DFT results

compound, symmetry, case, functional, remark, result, lab value
ordered Cd₀.₂₅Mg₀.₇₅Se₀.₅S₀.₂₅Te₀.₂₅, Cm, -, vdW-DF3-opt1, doubtful, m_h* (harmonic average over directions) 0.416 m0, -
LuIn3O4F4, P1, -, WC, doubtful, m_h* (harmonic average over directions) 1.549 m0, -
ordered Zr₀.₅Ti₀.₅Se₁.₅S₁.₅, Pm, -, r²SCAN+D3(BJ), -, m_h* (harmonic average over directions) 0.516 m0; highest Γ-point phonon frequency of the simulation cell 445.3 1/cm; excess enthalpy over a mechanical mixture of Pm ZrTiS₆ and Pm ZrTiSe₆ 7.510 meV atom⁻¹, -
LiBeAs, P6₃mc, -, DFT (PBEsol), -, m_h* (harmonic average over directions) 0.227 m0; Voigt–Reuss–Hill shear modulus 62.33 GPa; E_VRH 146.0 GPa; C11 163.9 GPa; C12 45.48 GPa, -
AsGaO₂S, P4mm, -, r²SCAN+D3(BJ), -, m_h* (harmonic average over directions) 0.560 m0, -
Sc2Se2Te, Immm, -, DFT (PBEsol), -, m_h* (harmonic average over directions) 0.210 m0; Voigt–Reuss–Hill shear modulus 29.84 GPa; E_VRH 73.30 GPa; Poisson's ratio (Hill) 0.228; polycrystalline P-wave velocity 4.192 km s⁻¹, -
TlAsF₄, C2, -, WC, doubtful, m_h* (harmonic average over directions) 4.797 m0, -
InScO₃, Imma, -, mBJ, -, m_h* (harmonic average over directions) 1.545 m0, -
InAl₂P₂N, I-4m2, -, DFT (r2SCAN), -, m_h* (harmonic average over directions) 0.273 m0, -
Hf₂TiGeC₄, P3m1, -, SCAN+rVV10, -, m_h* (harmonic average over directions) 1.272 m0, -
half-Heusler titanium cobalt antimonide, -, biaxially strained by +0.75% in the (001) plane, DFT (PBEsol), -, "m_h* (harmonic average over directions) 0.780 m0; E_strained − E_unstrained 1.638 meV atom⁻¹; average in-plane normal stress (+ tensile, − compressive) 2.321 GPa", "unstrained TiCoSb (half-Heusler C1b, F-43m): hole mass 1.9 m_e (single crystal, heavy holes, ARPES)"
CsInI2, R-3m, -, mBEEF, -, m_h* (harmonic average over directions) 1.933 m0, -
CsTlSnCl₅Br, Imm2, -, DFT (PBEsol), doubtful, m_h* (harmonic average over directions) 1.267 m0, -
ScIn2N3, Imm2, -, DFT (PBEsol), -, m_h* (harmonic average over directions) 1.079 m0; Voigt–Reuss–Hill shear modulus 45.88 GPa; E_VRH 124.1 GPa; Poisson's ratio (Hill) 0.352; polycrystalline P-wave velocity 5.863 km s⁻¹, -
AuBiW₂O₈, P-1, -, DFT (PBEsol), doubtful, m_h* (harmonic average over directions) 2.863 m0, -
CsHSe, I4mm, -, TM, doubtful, m_h* (harmonic average over directions) 1.194 m0, -
Cs₂BaZn₂Se₃S, Cm, -, r²SCAN+rVV10, doubtful, m_h* (harmonic average over directions) 0.914 m0, -
KRbLaYS₄, P2/m, -, DFT (PBEsol), -, m_h* (harmonic average over directions) 0.647 m0; Voigt–Reuss–Hill shear modulus 25.45 GPa; E_VRH 63.85 GPa; highest Γ-point phonon frequency of the simulation cell 266.2 1/cm; Poisson's ratio (Hill) 0.255; polycrystalline P-wave velocity 4.617 km s⁻¹, -
KCdPO₄, I-4, -, TASK, doubtful, m_h* (harmonic average over directions) 6.710 m0, -
RbKGaF₅, Pmmm, -, TM, doubtful, m_h* (harmonic average over directions) 3.642 m0, -
YSbO₄, P2₁/c, -, DFT (PBEsol), -, m_h* (harmonic average over directions) 2.499 m0; Voigt–Reuss–Hill shear modulus 76.15 GPa; E_VRH 197.2 GPa; Poisson's ratio (Hill) 0.294; polycrystalline P-wave velocity 6.690 km s⁻¹, -
InGa2Al2N5, Cm, -, DFT (r2SCAN), doubtful, m_h* (harmonic average over directions) 0.967 m0, -
CsRbThSrS₄, P2/m, -, r²SCAN+SOC, doubtful, m_h* (harmonic average over directions) 0.914 m0, -
AlPSiS, P3m1, -, PBEsol+D3, -, m_h* (harmonic average over directions) 0.522 m0, -
ordered Mo₀.₂₅W₀.₇₅O₂, Pm-3m, -, HISS, doubtful, m_h* (harmonic average over directions) 1.002 m0, -
GaBr₂I, C2/m, -, DFT (r2SCAN), doubtful, m_h* (harmonic average over directions) 2.735 m0, -
Ba₂CaPb₃S₆, C2/m, -, DFT (r2SCAN), -, m_h* (harmonic average over directions) 0.421 m0; highest Γ-point phonon frequency of the simulation cell 245.6 1/cm; excess enthalpy over a mechanical mixture of R-3m CaPbS₂ and R-3m BaPbS₂ 11.16 meV atom⁻¹, -
RbGaSbH, P3m1, -, DFT (PBEsol), -, m_h* (harmonic average over directions) 0.105 m0; Voigt–Reuss–Hill shear modulus 17.30 GPa; E_VRH 42.79 GPa; C11 72.01 GPa; C12 20.76 GPa, -
Tl₂PdHgI₆, C2/m, -, DFT (r2SCAN), doubtful, m_h* (harmonic average over directions) 1.326 m0, -
Li2TlAsSe4, I-42m, -, MVS, doubtful, m_h* (harmonic average over directions) 0.698 m0, -
GaB₂P₂Sb, P3m1, -, SCAN, -, m_h* (harmonic average over directions) 0.232 m0, -
TlPbTeBr, R3m, -, MGGAC, -, m_h* (harmonic average over directions) 0.363 m0, -